Calculated properties

Within r2SCAN, tetragonal MoAu3 [No. 139] (remark: doubtful) is found to have a lattice constant c of 7.765 Å. Within PBEsol, Sn4Si2TeSe [P-6m2] (remark: without LO-TO splitting) is found to have a top optical phonon of 237 cm-1. Within OFR2, L10 CoPt (+4.5% equibiaxial strain in (001)) is found to have a density of states within about 0.2 eV of the Fermi level of 1.111 states/eV per atom, a mean Fermi velocity of 3.483 10⁵ m/s, a spin polarisation near the Fermi level of -68.91 %, a largest spin moment on one atom of 1.980 μB, an energy relative to the unstrained cell of 51.89 meV/atom and a mean in-plane stress, positive in tension of 12.50 GPa. In the lab, CoPt (P4/mmm) shows an ordered moment of 1.7 μB (for Co, on a powder). tetragonal MoO3 [No. 113] was studied in PET-OMAD-S (machine-learned potential), where its volume equals 14.0 Å³/atom. When MoO3 (Pnma) is measured, the volume is 12.69 Å³/atom (diffraction). Within SevenNet-0 (machine-learned potential), tetragonal TaNiGe [No. 129] (remark: without LO-TO splitting) is found to have a top optical phonon of 255 cm-1. Within PBEsol, monoclinic SbInO3 [No. 8] (remark: doubtful: it relaxed to a cell whose proportions differ from the given one's by over 8%) is found to have a hole mass (harmonic mean over directions) of 1.887 m_e, a shear modulus (Hill average) of 24.68 GPa, a Young's modulus (Hill average) of 67.12 GPa, a median energy of the optical transitions of 6.427 eV and a Poisson's ratio (Hill average) of 0.360. Within rSCAN, cubic NaBa2O6Cl [No. 225] is found to have an energy of formation of -1.45 eV/atom. tetragonal TaV7 [No. 139] was studied in PBEsol, where its bulk modulus equals 196 GPa. Within r2SCAN, trigonal CdZrF6 [No. 163] (remark: doubtful) is found to have a hole mass (harmonic mean over directions) of 2.988 m_e. Within LDA, URh2Ge2 [I4/mmm] (+2.4% uniaxial strain along [100], other dimensions held) is found to have a net moment of 0.00 μB/atom. Ti3Mo5 [Im-3m] was studied in r2SCAN, where its Poisson's ratio (Hill average) equals 0.461. Within PET-MAD-S 1.6 (machine-learned potential), hexagonal Mg4CuPdGe2 [No. 187] (ε_[1-100] = +1%, uniaxial) is found to have an energy relative to the unstrained cell of 0.443 meV/atom and a uniaxial stress, positive in tension of 0.849 GPa. Within r2SCAN+SOC, orthorhombic ZrIrSi [No. 62] is found to have a density of states within about 0.4 eV of the Fermi level of 0.499 states/eV per atom. γ-Ti3O5 [No. 15] was studied in PBEsol, where its density of states within about 0.4 eV of the Fermi level equals 0.701 states/eV per atom. Within RPA@r2SCAN, trigonal Ga2Al2NP3 [No. 156] is found to have an energy of formation of -0.58 eV/atom. trigonal InGa2Al3As6 [No. 156] (under uniaxial strain of +1.6% in the [11-20] direction, other dimensions fixed) was studied in PBEsol, where its hole mass (harmonic mean over directions) equals 0.175 m_e, its energy relative to the unstrained cell equals 2.176 meV/atom and its uniaxial stress, positive in tension equals 1.869 GPa. MnCr5 [Cmmm] (on the lattice of MoCr5) was studied in PBEsol, where its density of states within about 0.2 eV of the Fermi level equals 1.103 states/eV per atom. Within MACE-MPA-0 (machine-learned potential), trigonal Co2AlSi2 [No. 164] is found to have a bulk modulus of 185 GPa. Within PBEsol, monoclinic CdPb4Se3Te2 [No. 8] is found to have a computed band gap of 0.39 eV. Within PBEsol, VPd5Te [P4/mmm] (+1.5% uniaxial strain along [001], other dimensions held) is found to have a computed band gap of 0.00 eV. Mo2Co [I4/mcm] was studied in r2SCAN, where its density of states within about 0.2 eV of the Fermi level equals 0.997 states/eV per atom, its shear modulus (Hill average) equals 119.6 GPa, its Young's modulus (Hill average) equals 314.1 GPa, its elastic constant C11 equals 431.0 GPa, its elastic constant C12 equals 218.1 GPa and its elastic constant C13 equals 190.0 GPa. Within MACE-MPA-0 (machine-learned potential), tetragonal K2SnCl4I2 [No. 139] (remark: without LO-TO splitting) is found to have a top optical phonon of 273 cm-1. Within optB88-vdW, 6R-TaSe2 [R3m] (at 1.5 GPa) is found to have a density of states within about 0.2 eV of the Fermi level of 0.607 states/eV per atom. tetragonal LaPt2GeSb [No. 129] was studied in r2SCAN, where its density equals 11.40 g/cm³, its mean distance to the nearest neighbour equals 2.735 Å, its lattice constant a equals 4.534 Å, its lattice constant c equals 10.25 Å and its mean distance from the Pt site to its first shell of neighbours equals 2.596 Å.